Simulation summary

Compound; Space group; Case; Functional; Result; experiment
Cu2MnHfS4; Fmm2; -; DFT-HSE06; formation enthalpy -1.02 eV/atom; -
tetragonal SrMoO4; -; at p = 12 GPa; DFT-r2SCAN; V/N 13.0 Å^3/atom; SrMoO4 (I41/a) at ambient pressure: volume 14.55 Å³/atom (diffraction)
GaS (gallium sulfide); R-3m, No. 166; (10-10) biaxial strain, ε = -1%; HSE06+D3; theoretical bandgap 2.49 eV; GaS (3-layer polytype, R-3m): band gap 2.55 eV (film, room-temperature photoluminescence)
Co-Pt compound Co3Pt; I4/mmm, No. 139; uniaxial strain ε = -3% along [001]; AM05; "D(E) averaged from about 0.2 eV below to about 0.2 eV above EF 1.068 states/eV per atom; spin polarisation of the electronic states near the Fermi level -72.31 %; largest atomic spin magnetic moment 1.832 μ_B"; -
In5GaAl2N4As4; Pm, No. 6; -; DFT (LDA); D(E) averaged from about 0.4 eV below to about 0.4 eV above EF 0.104 states/eV per atom; -
Zn4HgS4Te; Cm; -; DFT-r2SCAN; "ρ 5.364 g cm⁻³; average nearest-neighbor distance 2.397 Å; lattice parameter a 13.23 Å; b lattice parameter 3.960 Å; cell length c 9.810 Å; angle between the a and c axes of the conventional cell 120.2 °"; -
Ni8Si; I4/mmm; -; DFT-PBEsol; lowest Γ-point phonon frequency excluding acoustic modes (imaginary reported as negative) 169.7 cm-1; -
CdGeBr4; C2/m, No. 12; -; r²SCAN+rVV10; lowest Γ-point phonon frequency excluding acoustic modes (imaginary reported as negative) 24.85 cm-1; -